Calculated properties

With vdW-DF-cx, we obtain for a matlockite-type BaFCl(100) slab (P4/nmm, no. 129) (film thickness 4.4 Å) an ionization energy of 7.26 eV. Calculations on a VTiC2(10-10) slab (R-3m, no. 166) (film thickness 5.2 Å) with GGA-PBE yield a mean density of states in a window of roughly ±0.2 eV centred on E_F of 0.589 states/eV per atom. With SevenNet-0 (machine-learned potential), we obtain for Ni6GeSi5 (Pm, no. 6) a bulk modulus B_0 of 170 GPa. Calculations on the (100) surface of InGaTe5 (I-4) (11.9 Å film) with GGA-PBEsol yield a mean distance to the closest neighbouring atom of 2.692 Å, a film thickness measured between the outermost atomic centers of 10.78 Å and a shortest interatomic contact of 2.582 Å. With PBE0, we obtain for TiZrS3Se (P3m1, no. 156) a computed widest gap in the density of states around E_F of 1.405 eV and a computed gap between the highest occupied and lowest unoccupied levels of 1.405 eV. Calculations on the (100) surface of CdHgS2 (Pca21) (10.8 Å film) with GGA-PBEsol yield a γ_surf of 0.28 J/m². Calculations on a substitutional Ta impurity at the Nb site (TaNb) in WNbSe3Te (P3m1, no. 156) (on 1 of 4 sublattice sites) with PBE+D3(BJ) yield a length of lattice vector a of 3.392 Å, a c lattice constant of 13.01 Å, an average distance from the impurity site to the 6 nearest atoms of 2.666 Å and an atomic volume change ΔΩ/Ω_0 of 0.140 %. With r²SCAN, we obtain for a substitutional N impurity at the C site (NC) in SnSi2CGe2 (P3m1, no. 156) (on 1 of 4 sublattice sites) a computed gap between the highest occupied and lowest unoccupied levels of 0.000 eV. With GGA-PBEsol, we obtain for a beta-molybdenum diboride(11-20) slab (film thickness 9.0 Å) a vacuum work function of 4.94 eV. With HSEsol, we obtain for PbGeAs2 (Cm) (remark: doubtful: the step to a band edge, which was taken from another method's bands, may not hold here) a computed band gap of 0.00 eV. With revPBE+D3(BJ), we obtain for an Al2NP(11-20) slab (P3m1, no. 156) (film thickness 5.2 Å) an ionization energy of 5.44 eV. With GGA-PBEsol, we obtain for magnesium ditantalate (Amm2, no. 38) a bulk modulus B_0 of 60 GPa. When MgTa2O6 (P42/mnm) is measured, the bulk modulus is 205.8 GPa (powder, high-pressure synchrotron X-ray diffraction). With RPBE, we obtain for a GaIn2P3(100) slab (I-4m2, no. 119) (film thickness 4.0 Å) an electron affinity (EA) of 3.66 eV. With HSE, we obtain for a nanosheet of SnSSe (remark: doubtful) an electron affinity (EA) of 4.90 eV. With PBE+D3(BJ), we obtain for a 4H-carborundum(10-10) slab (P6_3mc, no. 186) (8.0 Å thick hydrogen-passivated film) a computed band gap of 2.86 eV. Measurements on bulk SiC (4H, P63mc) find a band gap of 3.26 eV (300 K). With GGA-PBEsol, we obtain for a cubic potassium silicofluoride(110) slab (Fm-3m, no. 225) (film thickness 8.6 Å) an ionization energy of 8.31 eV. Calculations on a neutral O monovacancy (VO) (next to 1 Ti and 1 Zr) in lead zirconate titanate 50/50 (Amm2, no. 38) (supercell size: 30 atoms, reference: pure elements) with GGA-PBEsol (remark: doubtful: it includes the strain energy of another functional's geometry) yield an E_form of 5.04 eV. With GGA-PBEsol, we obtain for a Mo2WSi6(001) slab (Immm, no. 71) (film thickness 14.4 Å) a vacuum work function of 4.87 eV. With GGA-PBEsol, we obtain for a neutral N monovacancy (VN) in W2TaN3 (R32, no. 155) (supercell size: 24 atoms, reference: pure elements) an E_form of 1.32 eV. With DFT-LDA, we obtain for a nanosheet of Ga3Te2Se (C2/m, no. 12) (2-layer slab) a cleavage energy of 0.18 J/m². Calculations on a TiSi2-type titanium digermanide(100) slab (film thickness 3.8 Å) with GGA-PBE yield a vacuum work function of 4.08 eV. With r²SCAN, we obtain for Fe2SSe (P4mm, no. 99) a mean density of states in a window of roughly ±0.2 eV centred on E_F of 0.574 states/eV per atom and a ⟨v_F⟩ of 2.896 10⁵ m/s. Calculations on AgInW2O8 (P2/c) with r²SCAN yield a length of lattice vector a of 10.26 Å, a cell length b of 5.845 Å, a c lattice constant of 5.061 Å, a crystal density of 7.860 g/cm3, a mean distance to the closest neighbouring atom of 1.909 Å and a cell angle beta (conventional cell) of 90.99 degrees. Experiment gives it a = 10.44, b = 5.87, c = 5.07 Å (crystal structure determination, on the paper's own axes). With RPBE, we obtain for the (001) surface of NiSi (Pmmn) (9.4 Å film) a γ_surf of 1.82 J/m². With RPBE, we obtain for an AlGaN2(11-20) slab (P3m1, no. 156) (film thickness 6.3 Å) a computed E_g (direct) of 2.370 eV. With MEAM (force field), we obtain for a palladium(001) slab (film thickness 5.9 Å) a γ_surf of 1.74 J/m². In experiments on Pd (fcc, Fm-3m), the mean surface energy is 2.1 J/m². With MACE-MPA-0 (machine-learned potential), we obtain for a GeSiO4(100) slab (Cmmm, no. 65) (film thickness 15.2 Å) a γ_surf of 1.13 J/m². With DFT-LDA, we obtain for a Ti4CN(100) slab (C2/m, no. 12) (film thickness 4.5 Å) a computed band gap of 0.00 eV. Calculations on HfZrW2O10 (P1) with CHGNet 0.3.0+D3(BJ) (machine-learned potential) yield a VRH shear modulus G of 49.90 GPa, a Young's modulus E in the Hill approximation of 127.0 GPa, a maximum zone-centre vibrational frequency of the computational cell of 960.6 1/cm, a ΔE_mix vs. Cc ZrWO5 and Cc HfWO5 of -0.395 meV per atom, a VRH Poisson's ratio of 0.272 and an aggregate compressional wave velocity V_P of 4.607 km s⁻¹. With r²SCAN, we obtain for the (11-20) surface of HgZnSe2 (P3m1) (4.1 Å film) an ionization energy of 6.06 eV. Calculations on the (110) surface of CoCuAl2 (P4/mmm) (10.1 Å film) with DFT-LDA yield a mean density of states in a window of roughly ±0.2 eV centred on E_F of 0.594 states/eV per atom and a largest atomic spin magnetic moment of 0.003 μB. Calculations on a φ-In2Ag(101) slab (film thickness 6.6 Å) with GGA-PBE yield a mean density of states in a window of roughly ±0.2 eV centred on E_F of 0.508 states/eV per atom.